Calculated properties

As measured, unstrained AuGa2 (Fm-3m) has a volume of 18.57 Å³/atom (diffraction). We ran r2SCAN on AuGa2 [Fm-3m] (+3% uniaxial strain along [001]) and found that its V/N is 19 Å³/atom.
When Al3 Cu1 [Cmmm] is calculated with WC, the V/N is 15 Å³/atom.
In the lab, Be1 O1 (P63mc) shows a volume of 6.90 Å³/atom (diffraction). When Be1 O1 [F-43m] is calculated with TPSS, the V/N is 7 Å³/atom.
When Al2 In1 N4 Sc1 [P4mm] is calculated with PBE, the V/N is 11 Å³/atom.
We ran r2SCAN on NiCuAl [I4mm] (remark: doubtful: it includes the strain energy of another functional's geometry) and found that its ΔEf is -0.3 eV/atom.
We ran PBEsol on In1 Lu1 O3 [R-3c] and found that its elastic stiffness c33 is 145.0 GPa, its elastic stiffness c44 is 54.42 GPa, its ν (Hill average) is 0.331, its vL (polycrystal) is 5.026 km s⁻¹, its polycrystalline shear wave velocity is 2.524 km s⁻¹ and its Debye characteristic temperature from elastic data is 351.6 K.
In the lab, La1 Zn1 (Pm-3m) shows a = 3.75 Å (B2 (CsCl type)). When La1 Zn1 [Pm-3m] is calculated with PBEsol, the ρ_calc is 6.765 g/cc, the mean nearest-neighbour distance is 3.194 Å, the lattice parameter a is 3.688 Å and the mean distance d_avg of the 8 nearest atoms from the La site is 3.194 Å.
When Bi2 Ca1 Mg2 [P-3m1] (pressurized to 1 GPa) is calculated with GLLB-SC, the CBM effective mass is 0.31 m0.